Calculated properties

We ran optB88-vdW on ZrN (space group P63/mmc) (+1.6% biaxial strain in the (0001) plane) and found that its V/N is 13 A^3/atom. Experimentally, unstrained ZrN (Fm-3m) has a volume of 11.99 Å³/atom (diffraction).
When rhombohedral ordered Sc0.4In0.4Ga0.2N (space group R3m, No. 160) is calculated with PET-OMat-S (machine-learned potential), the V/N is 12 A^3/atom.
We ran PET-OMAD-S (machine-learned potential) on cubic HgSe2 (space group Pa-3, No. 205) and found that its V/N is 25 A^3/atom.
We ran PET-OMAD-S+D3(BJ) (machine-learned potential) on tetragonal HfO2 (space group P4_2/nmc, No. 137) and found that its V/N is 11 A^3/atom. Measurements on HfO2 (P21/c) find a volume of 11.53 Å³/atom (diffraction).
When trigonal ordered HgS0.75Se0.25 (space group P3m1, No. 156) is calculated with PBEsol, the V/N is 26 A^3/atom.
We ran PBE on Si2GeSn (space group R3m) and found that its V/N is 25 A^3/atom.
When trigonal ordered NbMoS3.5Se0.5 (space group P3m1, No. 156) is calculated with GFN1-xTB (tight binding), the V/N is 17 A^3/atom.
When HgZn4Se4Te (space group Imm2) is calculated with PBEsol+D3, the V/N is 24 A^3/atom.
We ran GFN1-xTB (tight binding) on orthorhombic Si3GeSn2 (space group Imm2, No. 44) (+1.6% uniaxial strain along [001]) and found that its V/N is 26 A^3/atom.
We ran PBE on KAlO2 (space group Fd-3m) and found that its V/N is 16 A^3/atom. As measured, KAlO2 (Pbca) has a volume of 14.35 Å³/atom (300 K, diffraction).
When tetragonal SnMgO2 (space group P4mm, No. 99) (at 2 GPa) is calculated with LDA, the V/N is 15 A^3/atom.
When monoclinic InCrBr3 (space group P2_1/c, No. 14) is calculated with PBEsol, the V/N is 27 A^3/atom.
When orthorhombic ordered Ga0.75Al0.25As0.75Sb0.25 (space group Pmm2, No. 25) is calculated with PET-OMAD-S (machine-learned potential), the V/N is 24 A^3/atom.
When tetragonal ordered Sc0.5Al0.5N (space group P4/mmm, No. 123) is calculated with r2SCAN, the V/N is 10 A^3/atom.
When WRuIr2O8 (space group Pmmm) is calculated with PBE, the V/N is 11 A^3/atom.
When BaZrGe2 (space group Pmn21) is calculated with LDA, the V/N is 23 A^3/atom.
We ran PBE+U on monoclinic AgMnHf2F11 (space group C2/m, No. 12) and found that its V/N is 16 A^3/atom.
We ran PBEsol on Fe (space group Fm-3m) and found that its V/N is 10 A^3/atom. Experiment gives it a volume of 11.58 Å³/atom (diffraction).
When orthorhombic Nb4Cr4CN3 (space group Amm2, No. 38) is calculated with PBEsol, the V/N is 11 A^3/atom.
We ran SevenNet-l3i5+D3(BJ) (machine-learned potential) on Hf3PtS8 (space group P2/m) and found that its V/N is 21 A^3/atom.
When orthorhombic ordered Ba0.5Sr0.5ZrO3 (space group Cmmm, No. 65) is calculated with SevenNet-0 (machine-learned potential), the V/N is 15 A^3/atom.
We ran PET-OMat-S (machine-learned potential) on rock-salt LaSb (space group Fm-3m, No. 225) (+1.5% biaxial strain in the (001) plane) and found that its V/N is 36 A^3/atom. In the lab, unstrained LaSb (Fm-3m) shows a volume of 34.17 Å³/atom (diffraction).
We ran PBEsol on SnGe3O8 (space group Cmmm) (+2.4% uniaxial strain along [010]) and found that its V/N is 10 A^3/atom.
When cubic NaLaSn2O6 (space group Fm-3m, No. 225) (at 2.5 GPa) is calculated with r2SCAN, the V/N is 13 A^3/atom.